First-principles data

- SnSi4C3Ge2 [P3m1, #156], neutral antisite carbon on the germanium sublattice (C_Ge) (site 1 of 2), 30-atom cell, chemical potentials of the pure elements: PBEsol formation energy -0.88 eV
- SrRu2SiP [I4mm], (100) surface, 6.2 Å film: HSE06 density of states within about 0.2 eV of the Fermi level 0.356 states/eV per atom
- α-PbO [P4/nmm, #129], silver-for-lead substitution (Ag_Pb), x_Ag = 12.5%: PBEsol+D3 net spin moment of the cell 1 μB, largest spin moment on one atom 0.375 μB
- AuSnBi [P3m1]: PBEsol lowest optical phonon at the zone centre (negative if imaginary) 81.92 cm⁻¹
- fluorite CeO2, (111) slab, d_slab = 15.6 Å: HSE06 computed band gap 3.57 eV [observed: bulk CeO2 (fluorite, Fm-3m): band gap = 3.25 eV (powder, diffuse reflectance)]
- ordered Hg0.25Zn0.75Te [R3m, #160], bismuth-for-tellurium substitution (Bi_Te) (site 4 of 4), on 1 of 16 sublattice sites: LDA (remark: doubtful: it includes the strain energy of another functional's geometry) substitution energy 1.64 eV
- MgTi2O5 [C2/c, #15], scandium-for-titanium substitution (Sc_Ti), on 1 of 12 sublattice sites: r2SCAN50 computed gap between filled and empty levels 5.569 eV, net spin moment of the cell 1 μB, largest spin moment on one atom 0.657 μB
- La2W2O9 [P-1, #2]: r2SCAN formation energy -3.03 eV per atom [observed: formation enthalpy = -3707 kJ/mol]